Formula	Space group	System	Method	Remark	Result	expt.
monoclinic Sr2SnO2S2	C2/m	-	r2SCAN+D3(BJ)-ATM	-	mean electronic relative permittivity 4.688; long-wavelength refractive index (mean over directions) 2.165	-
monoclinic Mg2Cd3Se2S3	Cm	-	r2SCAN meta-GGA	-	mean electronic relative permittivity 4.989; long-wavelength refractive index (mean over directions) 2.234	-
monoclinic ScSeO3Cl	P21/m	-	r2SCAN meta-GGA	-	mean electronic relative permittivity 3.461; long-wavelength refractive index (mean over directions) 1.860	-
hexagonal Lu3Y2GaN6	P-6m2	-	GAM	doubtful	mean electronic relative permittivity 6.825; long-wavelength refractive index (mean over directions) 2.612	-
monoclinic CaAsPN4	Cc	-	r2SCAN meta-GGA	-	mean electronic relative permittivity 4.483; long-wavelength refractive index (mean over directions) 2.117	-
trigonal B6Sb5P	P31m	-	r2SCAN+D3(BJ)-ATM	doubtful	mean electronic relative permittivity 10.50; long-wavelength refractive index (mean over directions) 3.240	-
monoclinic Cs2WO2S2	C2/c	-	DFT (PBEsol)	-	mean electronic relative permittivity 3.336; long-wavelength refractive index (mean over directions) 1.826	-
SrCaSn3O8	Cm	-	r2SCAN+D3(BJ)-ATM	-	mean electronic relative permittivity 3.434; long-wavelength refractive index (mean over directions) 1.853	-
cubic copper(I) tetracyanoborate	P-43m	-0.8% (001) biaxial strain	DFT-LDA	-	mean electronic relative permittivity 3.182; long-wavelength refractive index (mean over directions) 1.784; birefringence (extraordinary less ordinary index) 0.016	-
tetragonal SrMoSe4	I41/a	-	r2SCAN meta-GGA	doubtful	mean electronic relative permittivity 7.875; long-wavelength refractive index (mean over directions) 2.806	-
tetragonal Be2SSe	I-42d	at p = 8 GPa	PBEsol+D3(BJ)-ATM	-	mean electronic relative permittivity 5.905; long-wavelength refractive index (mean over directions) 2.430; birefringence (extraordinary less ordinary index) 0.001	-
triclinic AgAlGeSe3S	P1	-	r2SCAN+D3(BJ)	-	mean electronic relative permittivity 6.623; long-wavelength refractive index (mean over directions) 2.574	-
tetragonal LiLa2AuO2S2	P-4m2	-	r2SCAN meta-GGA	-	mean electronic relative permittivity 6.297; long-wavelength refractive index (mean over directions) 2.509	-
hexagonal lanthanum yttrium oxide	P-6m2	-	DFT (PBEsol)	-	mean electronic relative permittivity 3.658; long-wavelength refractive index (mean over directions) 1.913; birefringence (extraordinary less ordinary index) 0.252	-
tetragonal AlInN2	P-4m2	-	r2SCAN+D4	-	mean electronic relative permittivity 5.628; long-wavelength refractive index (mean over directions) 2.372	-
monoclinic Ba3SrCa2S6	Cm	-	DFT (PBEsol)	-	mean electronic relative permittivity 5.127; long-wavelength refractive index (mean over directions) 2.264	-
rhombohedral RbCd2BO3Cl2	R32	-	r2SCAN+D4	-	mean electronic relative permittivity 2.416; long-wavelength refractive index (mean over directions) 1.554; birefringence (extraordinary less ordinary index) -0.003	-
Y2B2O4SeS	Cm	-	r2SCAN+D3(BJ)	-	mean electronic relative permittivity 3.761; long-wavelength refractive index (mean over directions) 1.939	-
hexagonal KNbTe2	P-6m2	-	DFT (PBEsol)	doubtful	mean electronic relative permittivity 13.38; mean lattice thermal conductivity at 300 K 4.441 W/(m K); lattice thermal conductivity across the c axis at 300 K 4.977 W/(m K); lattice thermal conductivity along the c axis at 300 K 3.370 W/(m K); mean lattice thermal conductivity at 300 K with a single isotope of each element 4.512 W/(m K); long-wavelength refractive index (mean over directions) 3.658	-
tetragonal K2SrSnS4	I-42m	(001) plane strained biaxially by -4.5%, remaining dimensions unchanged	HLE16	-	mean electronic relative permittivity 3.915; long-wavelength refractive index (mean over directions) 1.979; birefringence (extraordinary less ordinary index) 0.091	-
monoclinic Ca2Hf3O8	C2/m	+0.75% [100]/[010] shear strain	r2SCAN+D3(BJ)	-	mean electronic relative permittivity 3.600; long-wavelength refractive index (mean over directions) 1.897	-
monoclinic Rb4SeS5	Cm	-	r2SCAN+D4	-	mean electronic relative permittivity 3.727; long-wavelength refractive index (mean over directions) 1.930	-
monoclinic Na2Li2ZrO4	C2/m	-	r2SCAN+D3(BJ)-ATM	-	mean electronic relative permittivity 3.073; long-wavelength refractive index (mean over directions) 1.753	-
hexagonal yttrium orthoaluminate	P63cm	-	DFT (PBEsol)	-	mean electronic relative permittivity 3.839; long-wavelength refractive index (mean over directions) 1.959; birefringence (extraordinary less ordinary index) -0.044	YAlO3 (Pnma): refractive index = 1.95, size of the birefringence = 0.017 (single crystal, at 589 nm); YAlO3 (orthorhombic distorted perovskite (Pbnm), Pnma): electronic permittivity = 3.7 (single crystal, along c, 300 K, spectroscopic ellipsometry)
rhombohedral MgGa2HfO6	R3	-	AK13	-	mean electronic relative permittivity 3.705; long-wavelength refractive index (mean over directions) 1.925; birefringence (extraordinary less ordinary index) -0.043	-
Sr3TaN3	Cmcm	-	SG4	doubtful	mean electronic relative permittivity 7.669; long-wavelength refractive index (mean over directions) 2.769	-
tetragonal silicon dioxide	I-4	-	r2SCAN meta-GGA	-	mean electronic relative permittivity 2.064; long-wavelength refractive index (mean over directions) 1.437; birefringence (extraordinary less ordinary index) 0.002	SiO2 (amorphous): electronic permittivity = 2.15 (high-frequency dielectric constant); SiO2 (quartz, P3121): refractive index = 1.553 (at 589.3 nm, 293 K), size of the birefringence = 0.009 (approximate value)
monoclinic SrCaMgTeO6	Cm	-	r2SCAN meta-GGA	-	mean electronic relative permittivity 3.459; long-wavelength refractive index (mean over directions) 1.860	-
zircon lutetium orthovanadate	-	-	EV93	-	mean electronic relative permittivity 4.238; long-wavelength refractive index (mean over directions) 2.059; birefringence (extraordinary less ordinary index) 0.191	-
cubic KBaP	F-43m	-	r2SCAN+D3(BJ)	-	mean electronic relative permittivity 5.450; long-wavelength refractive index (mean over directions) 2.335; birefringence (extraordinary less ordinary index) 0.000	-
rhombohedral YMg2SbO6	R3	using the YCd2SbO6 cell parameters	SG4	-	mean electronic relative permittivity 3.952; long-wavelength refractive index (mean over directions) 1.988; birefringence (extraordinary less ordinary index) -0.039	-
rhombohedral Na4BaP2	R-3m	-	DFT (PBEsol)	doubtful	mean electronic relative permittivity 8.568; long-wavelength refractive index (mean over directions) 2.927	-